Calculated properties

| Formula | Symmetry | System | Method | Remark | Result | experimental value |
|---|---|---|---|---|---|---|
| RbCdInF6 | P312 | - | PBEsol | - | conduction-band effective mass 0.62 m_0 | - |
| In5NP4 | I-4 | - | MGGAC | - | conduction-band effective mass 0.09 m_0 | - |
| Zn2SnPbSb4 | I-4 | at a pressure of 1.5 GPa | PBEsol | - | cell volume per atom 31 Å3/atom | - |
| Y2TeSeH2 | P-6m2 | - | PBEsol | - | theoretical Eg^dir 1.409 eV | - |
| ZnBeSe2 | I-42d | - | DD-r2SCANH | - | theoretical Eg^dir 4.078 eV | - |
| AgAuPbO2 | C2/c | - | LDA | doubtful: it includes the strain energy of another functional's geometry | formation enthalpy -0.6 eV atom⁻¹ | - |
| Cd2Si2P3As | C2 | - | r2SCAN+D3(BJ)-ATM | - | hole eff. mass (directional harmonic avg.) 0.259 m_0 | - |
| orthorhombic lanthanum tantalate | - | - | rev-vdW-DF2 | - | cell volume per atom 14 Å3/atom | volume 13.61 Å³/atom (diffraction) |
| Cd4SnSe3Te2 | R3m | - | TM | - | near-Fermi-level density of states (DOS, window half-width ≈ 0.2 eV) 0.181 states/eV per atom | - |
| Sc4S4TeSe | Imm2 | - | r2SCAN | - | formation enthalpy -1.7 eV atom⁻¹ | - |
| Cd2MgS2Te | I-4m2 | - | LDA | - | cell volume per atom 26 Å3/atom | - |
| HfIr2Si2 | I4/mmm | - | PET-OMat-S (machine-learned potential) | - | formation enthalpy -0.8 eV atom⁻¹ | - |
| Mg2HgZnS4 | P-4m2 | - | r2SCAN | - | conduction-band effective mass 0.23 m_0 | - |
| GaAl2BN4 | I-42m | biaxial ε∥ = -2%, (001) plane | vdW-DF-C09 | - | theoretical band gap Eg 3.2 eV | - |
| Ti3Ag | Pm-3n | - | r2SCAN-L | - | formation enthalpy 0.1 eV atom⁻¹ | - |
| Rh2In3 | P-3m1 | at a pressure of 16 GPa | r2SCAN | - | cell volume per atom 17 Å3/atom | - |